{"compound": "Ta2VMn3Sn2", "space_group": "Amm2", "method": "PBEsol", "D_calc [g/cm3]": 10.92, "mean nearest-neighbour distance [Å]": 2.631, "a-axis lattice constant [Å]": 4.494, "cell parameter along the b axis [Å]": 5.580, "unit-cell edge length c [Å]": 9.883, "average distance from V to its 12 nearest neighbors [Å]": 2.775}
{"compound": "hexagonal platinum tantalum silicide Pt6Ta2Si", "space_group": "P-6, hexagonal", "method": "PBEsol", "D_calc [g/cm3]": 18.76, "mean nearest-neighbour distance [Å]": 2.619, "a-axis lattice constant [Å]": 7.515, "unit-cell edge length c [Å]": 2.824, "average distance from Ta to its 3 nearest neighbors [Å]": 2.708}
{"compound": "tetragonal magnesium tin zinc oxide MgSn2ZnO4", "space_group": "P4/mmm, tetragonal", "method": "PBEsol", "D_calc [g/cm3]": 6.120, "mean nearest-neighbour distance [Å]": 2.337, "a-axis lattice constant [Å]": 4.765, "unit-cell edge length c [Å]": 4.673, "average distance from Mg to its 6 nearest neighbors [Å]": 2.367, "average distance from Sn to its 6 nearest neighbors [Å]": 2.367}
{"compound": "CuAu-ordered GaInSb2", "method": "LDA", "D_calc [g/cm3]": 5.787, "mean nearest-neighbour distance [Å]": 2.682, "average distance from In to its 4 nearest neighbors [Å]": 2.776, "average distance from Ga to its 4 nearest neighbors [Å]": 2.651}
{"compound": "Ge3Sn3N8", "space_group": "Pm", "method": "PBEsol", "D_calc [g/cm3]": 5.662, "mean nearest-neighbour distance [Å]": 1.894, "a-axis lattice constant [Å]": 8.396, "cell parameter along the b axis [Å]": 3.248, "unit-cell edge length c [Å]": 8.426, "lattice parameter β (conventional cell) [°]": 118.9}
{"compound": "orthorhombic CSi8Sn3", "space_group": "C222, orthorhombic", "method": "PBEsol", "D_calc [g/cm3]": 3.946, "mean nearest-neighbour distance [Å]": 2.247, "a-axis lattice constant [Å]": 5.513, "cell parameter along the b axis [Å]": 16.32, "unit-cell edge length c [Å]": 5.545, "average distance from Sn to its 4 nearest neighbors [Å]": 2.571}
{"compound": "orthorhombic LiN3Si2", "space_group": "Cmc21, orthorhombic", "method": "PBEsol", "D_calc [g/cm3]": 2.997, "mean nearest-neighbour distance [Å]": 1.771, "a-axis lattice constant [Å]": 9.223, "cell parameter along the b axis [Å]": 5.288, "unit-cell edge length c [Å]": 4.778, "average distance from Li to its 5 nearest neighbors [Å]": 2.252, "measured": "a = 9.213, b = 5.298, c = 4.78 Å (293 K, powder XRD, on the paper's own axes)"}
{"compound": "monoclinic CHf5N2P2", "space_group": "Cm, monoclinic", "method": "r2SCAN", "D_calc [g/cm3]": 11.55, "mean nearest-neighbour distance [Å]": 2.281, "a-axis lattice constant [Å]": 10.71, "cell parameter along the b axis [Å]": 4.897, "unit-cell edge length c [Å]": 7.594, "lattice parameter β (conventional cell) [°]": 134.2}